Compound	Space group	Case	Theory	Remark	Result	experiment
molybdenum gallium carbide (Mo2Ga2C)	P63/mmc	zinc dopant on a molybdenum site (ZnMo), on 1 of 16 sublattice sites	r²SCAN+D3(BJ)-ATM	doubtful	ΔE_sub 1.5 eV	-
manganese tin indium sulfide (MnSnIn4S8)	R3m	neutral tin on the sulfur site (SnS) (next to 3 In and 1 Sn), 28-site supercell	DFT (PBEsol)	not the ground state	electronic density of states near the Fermi level (within about 0.4 eV) 0.285 states/eV per atom; spin polarisation near the Fermi level -10.47 %; total spin moment per cell 6.147 Bohr magnetons; largest local spin magnetic moment μ_spin 3.792 Bohr magnetons	-
gold chromium gallium sulfide (AuCr4GaS8)	F-43m	cobalt dopant on a gold site (CoAu), on 1 of 4 sublattice sites	hybrid DFT (HSE06)	not the ground state; doubtful: it includes the strain energy of another functional's geometry	ΔE_sub -1.1 eV	-
intermetallic FeNi4	C2/m	(100) surface plane, slab thickness = 3.6 Å	DFT (PBEsol)	-	magnetic moment per atom 1.1 μ_B/atom	-
Ta2Co3Cu3	Cm	-	hybrid DFT (HSE06)	doubtful: it includes the strain energy of another functional's geometry	formation enthalpy 0.3 eV/atom	-
intermetallic Ba2PtNi	R3m	(11-20) surface plane, slab thickness = 4.3 Å	DFT (r2SCAN)	-	calculated Eg 0.0 eV	-
cesium chloride (CsCl2)	I4/mmm	(110) surface plane, slab thickness = 10.0 Å	HSE12s	doubtful: it includes the strain energy of another functional's geometry	E_surf 0.1 J/m^2	-
intermetallic RhCu4Al5	-	(110) film, ≈9-Å-thick layer, film plane {310} in the underlying cubic frame	hybrid DFT (HSE06)	-	calculated Eg 0.0 eV	-
intermetallic V11Mo	Immm	(001) surface plane, slab thickness = 12.6 Å	DFT (r2SCAN)	-	electronic density of states near the Fermi level (within about 0.2 eV) 1.519 states/eV per atom	-
magnesium nickel silicide (MgNiSi)	P4/nmm	(100) surface plane, slab thickness = 3.8 Å	DFT (PBEsol)	doubtful	WF 4.3 eV	-
rubidium thallium indium bromide (RbTl2InBr4)	P2/m	lead dopant on a thallium site (PbTl) (site 1 of 2), on 1 of 8 sublattice sites	DFT (r2SCAN)	-	ΔE_sub 1.6 eV	-
Au3In	Pmmn	(001) surface, 20.5 Å film	OFR2	doubtful: it includes the strain energy of another functional's geometry	E_surf 0.7 J/m^2	-
intermetallic NbWRuCo5	Pmm2	neutral tungsten on the ruthenium site (WRu), relative to the pure elements, supercell of 32 atoms	rev-vdW-DF2	doubtful: it includes the strain energy of another functional's geometry	defect formation energy 0.8 eV	-
AuCuTeSe3	P21/m	Po substituting for Te, 1 in 8	DFT (PBEsol)	-	ΔE_sub 0.3 eV	-
hafnium titanium oxide (HfTi3O8)	Cm	neutral vacancy on the titanium sublattice (VTi) (site 1 of 3), 36-site supercell	DFT (r2SCAN)	-	total spin moment per cell 3.999 Bohr magnetons; largest local spin magnetic moment μ_spin 0.711 Bohr magnetons	-
Ti3VC2N2	C2/m	-	PET-OMat-S (machine-learned potential)	-	GH 180.4 GPa; aggregate Young's modulus Y (VRH) 440.4 GPa; isotropic Poisson ratio (VRH) 0.221; polycrystalline longitudinal sound velocity 9.739 km s⁻¹; speed of sound (shear waves, polycrystal) 5.829 km s⁻¹; ΘD (elastic) 902.2 K	-
Hf3S5Te	P31m	sheet, number of layers: 2	DFT-LDA	doubtful	electron affinity 5.3 eV	-
yttrium scandate	Pmn21	-	MACE-MPA-0 (machine-learned potential)	-	volume per atom 12 A^3/atom	-
zirconium copper phosphide (Zr2Cu2P3)	P-1	antimony dopant on a phosphorus site (SbP) (next to 4 Cu and 3 Zr), on 1 of 12 sublattice sites	DFT (r2SCAN)	-	ΔE_sub 1.9 eV	-
BaZnOS	Pca21	(100) surface, 6.2 Å film	hybrid DFT (HSE06)	-	electron affinity 1.5 eV	-
HfTiZr2Co2Si4	C222	-	DFT (r2SCAN)	-	theoretical density 6.629 g/cc; average distance from each atom to its closest neighbor 2.495 Å; unit cell dimension a 5.412 Å; b-axis lattice constant 10.92 Å; c 5.418 Å; average bond length from Hf to its 8 closest atoms 2.620 Å	-
YZnPS	-	neutral vacancy on the zinc sublattice (VZn) in a sheet, 32-site supercell	DFT (r2SCAN)	doubtful	WF 6.7 eV	-
intermetallic AgZn7Ga4	P-3m1	lithium dopant on a silver site (LiAg), on 1 of 4 sublattice sites	r²SCAN+SOC	-	ΔE_sub -0.4 eV	-
YZnAsO	R-3m	(11-20) surface plane, slab thickness = 9.8 Å	HISS	-	calculated Eg 1.9 eV	bulk YZnAsO (P4/nmm): band gap 1.9 eV (optical)
hafnium titanium germanide (HfTi2Ge2)	P4/mbm	-	vdW-DF2	-	electronic density of states near the Fermi level (within about 0.4 eV) 0.760 states/eV per atom	-
Mo6Ag	Fmmm	(100) surface, 7.8 Å film	DFT (PBEsol)	-	WF 4.1 eV	-
hafnium titanium indium carbide (Hf2TiInC)	P4/mmm	neutral titanium on the indium site (TiIn), 30-site supercell	DFT (r2SCAN)	-	electronic density of states near the Fermi level (within about 0.4 eV) 0.637 states/eV per atom	-
calcium yttrium copper telluride (CaYCuTe3)	P21/m	(010) surface plane, slab thickness = 6.3 Å	r²SCAN+rVV10+SOC	-	electron affinity 3.8 eV	-
intermetallic LiBaBi	P63/mmc	-	SevenNet-0 (machine-learned potential)	-	minimum optical phonon frequency ω_min at the Γ point (imaginary modes negative) 42.10 cm^-1	-
Pb6SeS5	P-62m	-	mBJ	-	orientationally averaged effective hole mass (harmonic average) 0.175 m_e	-
D03 Fe3Ni	-	-	hybrid DFT (HSE06)	-	electronic density of states near the Fermi level (within about 0.4 eV) 0.195 states/eV per atom; spin polarisation near the Fermi level 25.93 %; largest local spin magnetic moment μ_spin 3.281 Bohr magnetons	-
SnGeSe2	Cm	neutral vacancy on the germanium sublattice (VGe) (site 1 of 4), 48-site supercell	DFT (r2SCAN)	-	average nearest-neighbor outward relaxation at the defect site 0.216 Å; largest displacement magnitude among host-lattice atoms 0.486 Å	-